First-principles data

When Ba2ZrSnO6 (Fm-3m) is calculated with LDA, the static dielectric constant κ is 24. We ran PBEsol on α-caesium chloride and found that its static dielectric constant κ is 8. Measurements on it find a static permittivity of 7.2. When hexagonal KSrCO3F (#187) is calculated with PBEsol, the static dielectric constant κ is 13. We ran PBEsol on trigonal CaSnMoO6 (#149) and found that its static dielectric constant κ is 25. When hexagonal germanium oxide (+1% biaxial strain in the (0001) plane) is calculated with PBEsol, the static dielectric constant κ is 6. As measured, unstrained GeO2 (P42/mnm) has a static permittivity of 14.5 (single crystal, in the basal plane, infrared reflectance). We ran PBEsol on TlSe-type KInS2 (on the lattice of TlInS2) and found that its static dielectric constant κ is 9. When Ba3SrTe4 (Pm-3m) is calculated with PBEsol, the static dielectric constant κ is 13. When rhombohedral Cu3TeS3Cl (#160) (+1% biaxial strain in the (0001) plane) is calculated with PBEsol (remark: doubtful), the static dielectric constant κ is 14. When orthorhombic ordered AlAs0.75Sb0.25 (#25) (-2.4% biaxial strain in the (100) plane, other dimensions held) is calculated with PBE (remark: doubtful), the static dielectric constant κ is 12. We ran PBE on monoclinic ordered Sn0.25Ge0.25Si0.5O2 (#10) (+3% uniaxial strain along [010]) and found that its static dielectric constant κ is 14. We ran PBE on wurtzite AlAs (P63mc) (+3% biaxial strain in the (0001) plane) (remark: doubtful) and found that its static dielectric constant κ is 12. When unstrained AlAs (zincblende, F-43m) is measured, the static permittivity is 10.1 (300 K). When 1T-HfS2 (P-3m1) (-2% uniaxial strain along [1-100]) is calculated with PBE+D3(BJ), the static dielectric constant κ is 31. In the lab, unstrained HfS2 (CdI2 type, P-3m1) shows a static permittivity of 23.1 (in the basal plane, 298 K, from oscillator fit to reflectance, infrared reflectance). When rhombohedral ordered AlP0.5As0.5 (#160) is calculated with PBEsol, the static dielectric constant κ is 11. When rutile titania (#136) (-1.6% uniaxial strain along [001]) is calculated with r2SCAN, the static dielectric constant κ is 278. Experimentally, unstrained TiO2 (rutile, P42/mnm) has a static permittivity of 104. When α-lithium metaaluminate (#166) is calculated with RPBE, the static dielectric constant κ is 14. We ran PBE on trigonal magnesium orthogermanate (#164) (-1% biaxial strain in the (0001) plane) and found that its static dielectric constant κ is 9. We ran PBE on Mg4SeTe3 (P3m1) (-0.5% biaxial strain in the (0001) plane) and found that its static dielectric constant κ is 8. When tetragonal Be3ZnO4 (#121) (+1% biaxial strain in the (001) plane) is calculated with PBEsol, the static dielectric constant κ is 8. When beta-H2CdO2 is calculated with r2SCAN+D3(BJ)-ATM, the static dielectric constant κ is 7. We ran PBEsol on trigonal ordered Ga0.5Al0.5N (#156) (-1% uniaxial strain along [0001]) and found that its static dielectric constant κ is 9. We ran PBEsol on otavite (cadmium(II) carbonate) (#167) (+1.5% biaxial strain in the (0001) plane) and found that its static dielectric constant κ is 10. When defect chalcopyrite HgAl2Se4 (I-4) (-3% biaxial strain in the (110) plane) is calculated with PBEsol (remark: doubtful), the static dielectric constant κ is 12. We ran LDA on rock-salt RbF (Fm-3m) and found that its static dielectric constant κ is 6. When it is measured, the static permittivity is 6.48 (NaCl type). We ran PBE on rock-salt calcium sulphide (#225) and found that its static dielectric constant κ is 12. As measured, CaS (Fm-3m) has a static permittivity of 9.3. When hexagonal Mg2ZnO3 (#187) (+1.2% uniaxial strain along [1-100]) is calculated with PBE, the static dielectric constant κ is 10. We ran PBEsol on double perovskite barium magnesium tungstate (-0.8% biaxial strain in the (001) plane) and found that its static dielectric constant κ is 21. As measured, unstrained Ba2MgWO6 (complex perovskite, Fm-3m) has a static permittivity of 19 (at microwave frequency). When monoclinic dilithium carbonate (+1.6% biaxial strain in the (001) plane) is calculated with PBEsol, the static dielectric constant κ is 6. Experimentally, unstrained Li2CO3 (C2/c) has a static permittivity of 4.9 (291 K, at 200 kHz). We ran PBE on zinc-blende gallium(III) nitride (#216) and found that its static dielectric constant κ is 11. Experimentally, GaN (F-43m) has a static permittivity of 9.3 (zincblende). When Ba2TiSnO6 (Fm-3m) (+1.2% biaxial strain in the (001) plane) is calculated with PBEsol, the static dielectric constant κ is 36. We ran PBEsol on defect chalcopyrite cadmium aluminum selenide (+0.8% biaxial strain in the (001) plane) and found that its static dielectric constant κ is 9. We ran PBEsol on aluminium nitride (+3.6% biaxial strain in the (0001) plane) and found that its static dielectric constant κ is 10. Experimentally, unstrained AlN (wurtzite, P63mc) has a static permittivity of 9.14 (quoted from earlier experiment). We ran PBE on 4H-zinc(II) sulfide (+1.6% biaxial strain in the (0001) plane, other dimensions held) and found that its static dielectric constant κ is 10. In the lab, unstrained ZnS (F-43m) shows a static permittivity of 8.9 (300 K, oscillator fit to infrared reflectivity).